DFT results

crystal & space group & system & functional & remark & result & measured \\
\hline
BaSr3In4As2P2 & Cm & 2 + 2 superlattice & PET-MAD-S 1.6 (machine-learned potential) & - & Hill shear modulus 19.71 GPa; Young's modulus (Voigt–Reuss–Hill average) 49.69 GPa; Poisson's ratio (Voigt–Reuss–Hill average) 0.261; longitudinal sound velocity vl (polycrystalline) 3.571 km/s; vt (polycrystal) 2.032 km/s; elastic Debye temperature θD 213.9 K & - \\
CaSrO2 & R-3m, no. 166 & superlattice with a 1 + 1 repeat & AM05 & - & electron effective mass 0.53 mₑ & - \\
In2SbAs & P4/nmm, no. 129 & superlattice with a 2 + 2 repeat & DFT-LDA & - & near-Fermi-level density of states (DOS, window half-width ≈ 0.4 eV) 0.545 states/eV per atom & - \\
FeAgCl3I & P1, no. 1 & - & HSE06 hybrid DFT & - & ΔEf -0.85 eV atom⁻¹ & - \\
CuNi2 & P-3m1, no. 164 & - & DFT (PBEsol) & - & near-Fermi-level density of states (DOS, window half-width ≈ 0.4 eV) 1.296 states/eV per atom; spin polarization near the Fermi level -45.13 %; maximum spin magnetic moment on a single atom 0.447 Bohr magnetons & - \\
SnPt2Co2U & P-4m2, no. 115 & superlattice with a 2 + 2 repeat & DFT-LDA & doubtful & near-Fermi-level density of states (DOS, window half-width ≈ 0.4 eV) 1.524 states/eV per atom; maximum spin magnetic moment on a single atom 1.135 Bohr magnetons & - \\
Zr2Co & I4/mmm & - & SOGGA & doubtful: it includes the strain energy of another functional's geometry & ΔEf -0.15 eV atom⁻¹ & Zr2Co (I4/mcm): formation enthalpy = -79.3 kJ/mol (by direct synthesis calorimetry) \\
WPd4 & I4/m & - & PET-OMAD-S (machine-learned potential) & - & volume per atom 14.5 Å3/atom & - \\